Computed values

- pyrochlore yttrium hafnate, under uniaxial strain of +2% in the [001] direction: SevenNet-0 (machine-learned potential) volume per atom 13.4 Å3/atom
- TaSi3C2Ge2 in P3m1: rev-vdW-DF2 volume per atom 14.9 Å3/atom
- Au2GaO4Sc in P-3m1, no. 164: SevenNet-0 (machine-learned potential) volume per atom 13.4 Å3/atom
- Si5C3Ge2 in I-4m2, at 4.5 GPa: GFN1-xTB (tight binding) volume per atom 14.7 Å3/atom
- Ga2SeTe in P-6m2, no. 187, under an applied pressure of 2 GPa: DFT-LDA volume per atom 25.1 Å3/atom
- GeO4Ti in P21/c, no. 14, under uniaxial strain of -3% in the [100] direction: DFT (PBEsol) volume per atom 9.8 Å3/atom
- Ge2SSe in P4/mmm, no. 123: PET-OMAD-S (machine-learned potential) volume per atom 20.3 Å3/atom
- Ge2S2Sb2Te3 in Cm, no. 8, under an applied pressure of 6 GPa: DFT (r2SCAN) volume per atom 25.3 Å3/atom
- t-tellurium: DFT (PBEsol) volume per atom 32.0 Å3/atom [observed: volume = 33.77 Å³/atom (diffraction)]
- MnP-type tungsten phosphide, +0.75% biaxial strain parallel to (001): DFT (PBE) volume per atom 14.8 Å3/atom [observed: unstrained WP (Pnma): volume = 14.39 Å³/atom (diffraction)]
- Co4GeNi in P-6m2, no. 187, under an applied pressure of 7.5 GPa: DFT (PBEsol) volume per atom 10.6 Å3/atom
- titanium dioxide (TiO2) in P6222, no. 180: DFT (PBE) volume per atom 20.2 Å3/atom [observed: TiO2 (P42/mnm): volume = 10.40 Å³/atom (diffraction)]
- GaN2Y in P3m1, no. 156, +2.4% biaxial strain parallel to (0001): DFT (PBEsol) volume per atom 14.9 Å3/atom
- Sb4Se3Te3 in Cm, no. 8: DFT-LDA volume per atom 28.3 Å3/atom
- AgCuSn in I4/mmm, no. 139, under uniaxial strain of +1.2% in the [110] direction: PET-OMAD-S (machine-learned potential) volume per atom 17.8 Å3/atom
- FePS3 in C2/m, -1.2% biaxial strain in the (001) plane: optB88-vdW (remark: not the ground state) volume per atom 19.3 Å3/atom [observed: unstrained FePS3 (C2/m): volume = 19.57 Å³/atom (diffraction)]